Ga2Al2SbAs3 [R3m, No. 160] / DFT-PBE / single-crystal elastic constant C44 32.30 GPa
SnSSe, freestanding sheet / DFT-PBEsol / lowest zone-center optical phonon frequency (negative if imaginary) 133.7 cm-1
Mg4Zn3O7 [R-3m, No. 166], +2.25% [0001] uniaxial strain, lateral dimensions fixed / DFT (LDA) / electron effective mass 0.27 m_0
alpha-NiS [P63/mmc], +2.4% biaxial strain in the (0001) plane / DFT-PBE (remark: without LO-TO splitting) / top zone-centre optical mode 264 cm-1; vs experiment: unstrained NiS (R3m): highest zone-centre phonon 370 cm⁻¹ (Raman)
HfSnO4 [Cmmm, No. 65], +0.8% equibiaxial strain in (100) / AM05 / calculated band gap 1.84 eV
Ba3SrO4 [Pm-3m], +3% uniaxial strain along [001] / optB88-vdW / atomic volume 20.8 Å³ per atom
Cd3Zn2Se5 [R3m, No. 160] / DFT-r2SCAN / atomic volume 26.4 Å³ per atom
CuGaS2 [R-3m, No. 166] / SevenNet-l3i5 (machine-learned potential) / lowest zone-center optical phonon frequency (negative if imaginary) 38.30 cm-1